We ran PBEsol on BaPbSn2S4 (C2/m, No. 12) (+1% (010) biaxial strain) and found that its a-axis length is 14.02 angstrom, its unit-cell edge length b is 4.176 angstrom, its c is 7.475 angstrom, its calculated density is 5.485 g cm⁻³, its mean nearest-neighbour distance is 2.850 angstrom and its shortest Pb nearest-neighbour distance is 2.959 angstrom.
When HfZr4CN4 (R3m, No. 160) (-1.5% (0001) biaxial strain) is calculated with PBE, the strain perpendicular to the (0001) plane is 1.178 %.
We ran PBEsol on CaSrZr2O6 (P4/mmm, No. 123) and found that its volume per atom is 13.9 Å³/atom.
When LiPt2Sn (P6_3/mmc, No. 194) (-0.75% (0001) biaxial strain) is calculated with r²SCAN, the elastic strain energy is 1.932 meV/atom and the direction-averaged in-plane stress σip (positive for tension) is -1.678 GPa.
As measured, InN (F-43m) has a highest zone-centre phonon of 457 cm⁻¹ (film, Raman scattering). When B1 indium(III) nitride (ε = +1.6% along [001], all other strain components zero) is calculated with PBE (remark: without LO-TO splitting), the highest phonon wavenumber at q = 0 (without LO–TO splitting) is 254 cm^-1.
When Cd2HgSTe2 (Imm2, No. 44) (ε = +1.6% along [001], all other strain components zero) is calculated with Stillinger-Weber (force field), the elastic strain energy is 1.673 meV/atom and the uniaxial normal stress (compression negative) is 1.093 GPa.
When InBSb2 (R3m) (at 1.5 GPa) is calculated with r²SCAN, the volume per atom is 25.6 Å³/atom.
We ran PBE on Ba2PbSn3O9 (P4/mmm, No. 123) and found that its wavenumber of the lowest-lying optical phonon at the Brillouin zone centre (negative if imaginary) is -79.38 cm^-1.
In experiments on CdS (hexagonal, P63mc), the formation enthalpy is -161.9 kJ/mol. When B1 cadmium(II) sulfide (orthorhombic Pmmn starting cell) is calculated with PBE+D3(BJ), the enthalpy of formation is -0.63 eV atom⁻¹.
As measured, unstrained NaNO2 (Imm2) has a volume of 13.00 Å³/atom (30 K, diffraction). When sodium nitrite (Imm2, No. 44) (+2% uniaxial deformation along [010]) is calculated with PBEsol+D3, the volume per atom is 12.9 Å³/atom.
When VSn2 (P6_422, No. 181) (+3.6% uniaxial deformation along [0001]) is calculated with PET-OMat-S (machine-learned potential), the elastic strain energy is 9.883 meV/atom and the uniaxial normal stress (compression negative) is 4.485 GPa.
We ran PBEsol on Mg6SeTe5 (Cmmm, No. 65) and found that its volume per atom is 24.9 Å³/atom.
We ran r²SCAN on In2GaAs3 (I-4m2) (on the lattice of In2GaSb3) (remark: without LO-TO splitting) and found that its highest phonon wavenumber at q = 0 (without LO–TO splitting) is 188 cm^-1.
When hcp Al (P63/mmc) (-0.5% biaxial strain in the (0001) plane) is calculated with PET-OMat-S (machine-learned potential) (remark: without LO-TO splitting), the highest phonon wavenumber at q = 0 (without LO–TO splitting) is 283 cm^-1.
In the lab, As (rhombohedral, R-3m) shows a Debye temperature of 285 K (mean value). When As (Pm-3m) is calculated with LDA, the elastic stiffness c44 is 26.37 GPa, the Poisson's ratio from the Hill-averaged bulk and shear moduli is 0.302, the longitudinal sound speed in the polycrystalline material is 4.830 km s⁻¹, the transverse elastic wave velocity in the polycrystal is 2.570 km s⁻¹ and the Debye temperature (elastic) is 319.6 K.
We ran PBEsol on HfGeSi2O8 (Imm2) and found that its a-axis length is 6.167 angstrom, its unit-cell edge length b is 6.395 angstrom, its c is 5.806 angstrom, its calculated density is 6.313 g cm⁻³, its mean nearest-neighbour distance is 1.814 angstrom and its shortest Hf nearest-neighbour distance is 2.023 angstrom.
We ran LAK on MgCd2S3 (Pmn2_1, No. 31) and found that its conduction-band effective mass is 0.24 m0.
When CdZnSSe (P3m1, No. 156) is calculated with Stillinger-Weber (force field) (remark: without LO-TO splitting), the highest phonon wavenumber at q = 0 (without LO–TO splitting) is 425 cm^-1.
We ran PBEsol on 39R-SiC (R3m) (-1.5% biaxial strain in the (11-20) plane) and found that its elastic strain energy is 8.326 meV/atom and its direction-averaged in-plane stress σip (positive for tension) is -8.495 GPa.
We ran LAK on Sn2SiGeTe8 (Pmmm, No. 47) and found that its density of states N(E) averaged over approximately EF ± 0.4 eV is 0.641 states/eV per atom.
When a 2D sheet of GeSnS2Se2 is calculated with HSE06, the electron affinity (EA) is 5.41 eV.
When Na2PtO2 (Immm, No. 71) (+1.2% (001) biaxial strain) is calculated with PET-OMAD-S (machine-learned potential) (remark: without LO-TO splitting), the highest phonon wavenumber at q = 0 (without LO–TO splitting) is 553 cm^-1.
We ran MACE-MPA-0 (machine-learned potential) on TiCrC2 (R-3m, No. 166) and found that its volume per atom is 8.9 Å³/atom.
We ran PBE+D3(BJ) on In2SeS (Cm) and found that its computed Eg (direct) is 0.529 eV.
When ordered AlAs0.5Sb0.5 (P-4m2, No. 115) is calculated with PBE (remark: doubtful), the volume per atom is 26.8 Å³/atom.
We ran MACE-MPA-0 (machine-learned potential) on HfZr2C3 (I4/mmm, No. 139) and found that its enthalpy of formation is -0.92 eV atom⁻¹.
We ran LDA on ZrTaSi2 (R-3m, No. 166) and found that its enthalpy of formation is -0.44 eV atom⁻¹.
When Li6In5Al (P3m1) (at 2.5 GPa) is calculated with PBE, the density of states N(E) averaged over approximately EF ± 0.4 eV is 0.172 states/eV per atom.
When PZT 50/50 (Fm-3m, No. 225) is calculated with r²SCAN, the enthalpy of formation is -2.59 eV atom⁻¹.
Experimentally, unstrained RbMnSb (P4/nmm) has an ordered moment of 4.22 μB (for Mn, at 9.9 K, by neutron diffraction). We ran PBEsol on RbMnSb (P4/nmm, No. 129) (+3% biaxial strain in (001), no Poisson relaxation) and found that its maximum local spin moment is 3.843 μB and its direction-averaged in-plane stress σip (positive for tension) is 1.575 GPa.
We ran MACE-MPA-0 (machine-learned potential) on Sr3ZrHf2O9 (P4/mmm) and found that its volume per atom is 14.4 Å³/atom.
When ZrSi6C4Ge3 (R3m) is calculated with AM05 (remark: doubtful), the density of states N(E) averaged over approximately EF ± 0.4 eV is 0.290 states/eV per atom.